DFT results

| compound | symmetry | case | functional | remark | result | experimental value |
|---|---|---|---|---|---|---|
| Ba2AgAuIn | Pmmn | 2 + 2 superlattice | PET-MAD-S 1.6 (machine-learned potential) | - | cell volume per atom 31.3 Å³/atom | - |
| Hf2Ta2WRu | P4/mmm | 1 + 1 superlattice | WC | - | N(E) within ~0.4 eV of E_F 0.938 states/eV per atom | - |
| MnSeTe | - | 2D slab, 2L, parallel, top-layer Se over bottom-layer Te | HSE03 | - | net spin moment 1.05 μ_B/atom | - |
| LaCoGa2Bi | P4/mmm | - | HSEsol | - | compression modulus 80 GPa | - |
| CaCoSi | P4/nmm, No. 129 | - | hybrid DFT (HSE06) | - | N(E) within ~0.4 eV of E_F 0.367 states/eV per atom | - |
| SrAgBiS3 | P21/m, No. 11 | - | hybrid DFT (HSE06) | - | cell volume per atom 24.8 Å³/atom | - |
| Co3Pt | I4/mmm, No. 139 | - | EAM (force field) | - | C44 89.54 GPa; ν_H 0.373; speed of sound (longitudinal, polycrystalline) 4.536 km/s; isotropic aggregate V_S 2.041 km/s; elastic-constant Debye temperature T_D 300.4 K | - |
| CrMoP2 | P-6m2 | 4 + 4 superlattice | r2SCAN+rVV10 | doubtful: it includes the strain energy of another functional's geometry | ΔH_f -0.53 eV/atom | - |
| Rb2MnBr2Cl2 | I4/mmm, No. 139 | superlattice, 1/1 stacking | DFT (r2SCAN) | not the ground state | net spin moment 0.71 μ_B/atom | - |
| RuNiPt4 | Amm2, No. 38 | - | hybrid DFT (HSE06) | doubtful: it includes the strain energy of another functional's geometry | ΔH_f -0.11 eV/atom | - |
| TaNbCo | P4/mbm | 1 + 1 superlattice | DFT (PBEsol) | - | elastic-constant Debye temperature T_D 338.9 K | - |
| CoNiSi2 | Pmm2 | 3 + 3 superlattice | DFT (PBEsol) | - | ρ_calc 6.512 g/cc; mean nearest-neighbour (NN) spacing 2.319 Å; unit-cell edge length a 2.831 Å; cell parameter along the b axis 9.990 Å; c lattice constant 4.702 Å; average distance from Ni to its 10 nearest neighbors 2.473 Å | - |
| Ta2Si3 | C2/m, No. 12 | - | DFT (r2SCAN) | - | average distance from Si to its 12 nearest neighbors 2.780 Å | - |
| Bi2TaVO8 | P2/c, No. 13 | superlattice, 2/2 stacking | DFT (PBEsol) | - | hole effective mass (harmonic mean over directions) 0.783 m_e | - |
| ZrPd2Ga | P63/mmc, No. 194 | - | DFT (LDA) | - | N(E) within ~0.4 eV of E_F 0.574 states/eV per atom | - |
| TiNbAl2 | P4/mmm | 1 + 1 superlattice | BEEF-vdW | - | cell volume per atom 16.5 Å³/atom | - |
| TiSeS | Imma | 1 + 1 superlattice | PBEsol+DMFT | - | largest lasting magnetic moment of any d shell in the paramagnetic regime 0.000 μB; largest instantaneous d-shell moment m_inst 1.450 μB | - |
| MnIr2Co | P4/mmm, No. 123 | - | mBEEF | doubtful: it includes the strain energy of another functional's geometry | ΔH_f -0.12 eV/atom | - |
| CrWNi6 | P4/mmm, No. 123 | superlattice, 1/1 stacking | DFT (PBEsol) | - | ΔH_f 0.04 eV/atom | - |
| 1T-VTe2 | P-3m1, No. 164 | - | rev-vdW-DF2 | - | cell volume per atom 24.7 Å³/atom | VTe2 (C2/m): volume = 24.47 Å³/atom (diffraction) |
| LaYOs4 | Pmma, No. 51 | superlattice, 2/2 stacking | PET-MAD-S 1.6 (machine-learned potential) | - | compression modulus 156 GPa | - |
| Ta3Ti3WIr5 | Cmm2 | 1 + 1 superlattice | DFT (LDA) | - | N(E) within ~0.4 eV of E_F 0.689 states/eV per atom | - |
| Zr2TaAu | P4/mmm, No. 123 | - | EAM (force field) | - | cell volume per atom 21.0 Å³/atom | - |
| SnS2 | I-42d, No. 122 | - | SevenNet-0 (machine-learned potential) | - | cell volume per atom 30.7 Å³/atom | - |